Calculated properties

crystal	symmetry	system	functional	result	measured
chlorine trifluoride	Cmc2_1, no. 36	-	HSE06+BSE	binding energy E_bind of the lowest momentum-direct exciton 3.463 eV; spectral position of the lowest-energy bright exciton 3.186 eV	-
scheelite-type barium molybdate(VI)	I4_1/a, no. 88	(001)-plane biaxial strain: +1.5%, cell clamped out of plane	HSE06+BSE	binding energy E_bind of the lowest momentum-direct exciton 2.080 eV; spectral position of the lowest-energy bright exciton 3.816 eV; n(589 nm) with excitonic effects 1.934	-
RbO2Cl	C2/c	-	HSE06+BSE	binding energy E_bind of the lowest momentum-direct exciton 3.887 eV; spectral position of the lowest-energy bright exciton 3.204 eV	-
CsRbHOCl	P1, no. 1	-	G0W0+BSE	binding energy E_bind of the lowest momentum-direct exciton 1.075 eV; spectral position of the lowest-energy bright exciton 5.016 eV; n(589 nm) with excitonic effects 1.623	-
RbKZnO2	I4mm, no. 107	-	HSE06+BSE	binding energy E_bind of the lowest momentum-direct exciton 1.415 eV	-
thallium(I) hexafluorosilicate	Fm-3m, no. 225	lattice parameters set to Cs2SiF6 values	HSE06+BSE	binding energy E_bind of the lowest momentum-direct exciton 1.326 eV; spectral position of the lowest-energy bright exciton 5.283 eV; n(589 nm) with excitonic effects 1.708	unstrained Tl2SiF6 (Fm-3m): refractive index = 1.546 (powder, at 589 nm, grain immersion in white light)
CsClF	I4/mmm, no. 139	-	HSE06+BSE	binding energy E_bind of the lowest momentum-direct exciton 3.359 eV; spectral position of the lowest-energy bright exciton 3.799 eV	-
Na2SrPbCl6	R3, no. 146	-	HSE06+BSE	binding energy E_bind of the lowest momentum-direct exciton 1.059 eV; spectral position of the lowest-energy bright exciton 4.301 eV; n(589 nm) with excitonic effects 1.966	-